Calculated properties

| crystal | symmetry | case | theory | remark | result | observed |
|---|---|---|---|---|---|---|
| Ni2Pt3CoFe2 | R3m, rhombohedral | - | PET-OMat-S (machine-learned potential) | - | bulk modulus 202 GPa | - |
| Mo2TaTiSi8 | C222, orthorhombic | - | optB88-vdW | - | density of states within about 0.4 eV of the Fermi level 0.367 states/eV per atom | - |
| (100)-oriented W2TaSi6 surface | C2/m, monoclinic | 11.9 Å thick | PBEsol | - | density of states within about 0.2 eV of the Fermi level 0.503 states/eV per atom | - |
| A15 Mo3Si | Pm-3n | As substituting for Si, 1 in 8 | PBE | - | lattice constant a 4.908 Å; mean distance from the doped site to its 12 nearest neighbours 2.764 Å; change in volume per atom 0.399 % | - |
| In2Al2S5O | C2 | (100) surface, 4.5 Å film | PBE | - | ionization energy 5.89 eV | - |
| Ni2AuIn2 | P3m1 | - | PBEsol | - | lattice constant a 4.281 Å; lattice constant c 5.223 Å; density 10.89 g/cm³; mean distance to the nearest neighbour 2.561 Å; shortest distance between two atoms 2.508 Å | - |
| HfSO5 | Pnma, orthorhombic | - | PBE | - | volume 16.0 Å³/atom | - |
| MoN | P63/mmc | (11-20) surface, 4.2 Å film | PBEsol | - | surface energy 2.68 J/m2 | - |
| Bi2Sb4Se6Te3 | C2/m | - | r2SCAN+D3(BJ) | - | mean electron mass 0.14 m_e | - |
| Ta2N | P-31m | neutral H interstitial, 27-atom cell, Ta-rich | PET-OMat-S (machine-learned potential) | - | defect formation energy 0.18 eV | - |
| (11-20)-oriented ordered Mg0.5Zn0.5O surface | R3m, rhombohedral | 4.9 Å thick | r2SCAN | - | calculated smallest direct gap 2.662 eV | Mg0.5Zn0.5O (alloy, P63mc): band gap = 4.5 eV (film) |
| Al2Ga2SbAs3 | Fmm2, orthorhombic | - | PET-MAD-S 1.6 (machine-learned potential) | - | shear modulus (Hill average) 36.97 GPa; Young's modulus (Hill average) 92.72 GPa; highest zone-centre vibration of the computed cell 358.0 cm⁻¹; energy of mixing from GaAlSb2 and GaAlAs2 in the P-4m2 structure 19.48 meV/atom | - |
| Ti5HfN6 | P2/m, monoclinic | neutral nitrogen-site vacancy (V(N)) (site 3 of 4), 24-atom supercell | r2SCAN | - | density of states within about 0.4 eV of the Fermi level 0.405 states/eV per atom | - |
| YSi2TaO8 | I-4m2, tetragonal | neutral tantalum-on-silicon antisite (Ta(Si)) (site 2 of 2), supercell size: 36 atoms, reference: pure elements | PBE | doubtful: it includes the strain energy of another functional's geometry | defect formation energy 2.42 eV | - |
| ordered Sn0.5Ge0.5Se2 | C2/m, monoclinic | sheet, 1L | PBE+D3(BJ) | - | electron affinity 5.51 eV | - |
| HfTiZr2Nb2N6 | Amm2 | - | rSCAN | - | density of states within about 0.4 eV of the Fermi level 0.401 states/eV per atom | - |